Calculated properties

We ran r²SCAN on AuHf2 (I4/mmm) and found that its mean atomic volume is 20.2 Å3/atom. Experiment gives it a volume of 20.19 Å³/atom (diffraction).

We ran PET-MAD-S 1.6 (machine-learned potential) on AlBN2 (P3m1) (biaxially strained by +4.5% in the (0001) plane) and found that its mean atomic volume is 8.8 Å3/atom.

We ran GGA-PBEsol on ScYBN3 (Imm2) and found that its mean atomic volume is 11.6 Å3/atom.

When ordered W0.5Mo0.5SSe (P-6m2) (2 GPa) is calculated with PBE+D3(BJ), the mean atomic volume is 17.9 Å3/atom.

When MoNb (R-3m) is calculated with GGA-PBEsol, the mean atomic volume is 16.8 Å3/atom.

When MgBaSe2 (R-3m) (6 GPa) is calculated with MACE-MPA-0 (machine-learned potential), the mean atomic volume is 25.6 Å3/atom.

We ran MACE-MPA-0 (machine-learned potential) on ordered WRuGe0.5Si3.5 (Pm) and found that its mean atomic volume is 13.4 Å3/atom.

When Ti4LaCa2LiO12 (I4/mmm) is calculated with LDA, the mean atomic volume is 11.1 Å3/atom.

We ran MACE-MPA-0 (machine-learned potential) on PdRuMn6 (P-6m2) (biaxially strained by -0.75% in the (0001) plane) and found that its mean atomic volume is 12.5 Å3/atom.

When GaB2As3 (P3m1) is calculated with r²SCAN, the mean atomic volume is 16.5 Å3/atom.

When Al2GaPAs2 (P3m1) (biaxially strained by +1.5% in the (0001) plane) is calculated with GGA-PBE, the mean atomic volume is 23.2 Å3/atom.

We ran GGA-PBE on ordered Zr0.25Ti0.75Si (Pmm2) and found that its mean atomic volume is 15.8 Å3/atom.

When LiSbTe2 (P-3m1) (-1% [0001] uniaxial strain) is calculated with MACE-MPA-0 (machine-learned potential), the mean atomic volume is 28.6 Å3/atom.

When MoW2O9 (Cmmm) (biaxially strained by +1.6% in the (001) plane) is calculated with GGA-PBEsol, the mean atomic volume is 15.5 Å3/atom.

We ran MS2 on aluminum nitride and found that its mean atomic volume is 10.5 Å3/atom. Experiment gives AlN (P63mc) a volume of 10.43 Å³/atom (diffraction).

We ran r²SCAN on VTi3HfN5 (Cm) (biaxially strained by -1% in the (100) plane) and found that its mean atomic volume is 9.7 Å3/atom.

We ran SevenNet-l3i5 (machine-learned potential) on ordered Ti0.5Zr0.5C (P4/nmm) and found that its mean atomic volume is 11.7 Å3/atom.

When indium nitride (biaxially strained by -3% in the (10-10) plane) is calculated with r²SCAN, the mean atomic volume is 15.1 Å3/atom. When unstrained InN (P63mc) is measured, the volume is 15.39 Å³/atom (diffraction).

When MoTiN2 (P-6m2) (6 GPa) is calculated with GGA-PBEsol, the mean atomic volume is 9.5 Å3/atom.

When SrCdF4 (R-3m) (at 8 GPa) is calculated with MACE-MPA-0 (machine-learned potential), the mean atomic volume is 14.1 Å3/atom.

We ran r²SCAN on CaF2-type nickel disilicide (1.5 GPa) and found that its mean atomic volume is 13.0 Å3/atom. As measured, NiSi2 (Fm-3m) at ambient pressure has a volume of 13.17 Å³/atom (diffraction).

We ran PET-OMAD-S (machine-learned potential) on CuAgAs2S2 (Pmc21) and found that its mean atomic volume is 20.7 Å3/atom.

When ordered Sn0.5Si0.5O2 (Cmmm) (biaxially strained by +1.6% in the (001) plane) is calculated with PET-OMAD-S (machine-learned potential), the mean atomic volume is 10.2 Å3/atom.

We ran GGA-PBEsol on GaIn5As6 (P-4m2) (0.5 GPa) and found that its mean atomic volume is 27.1 Å3/atom.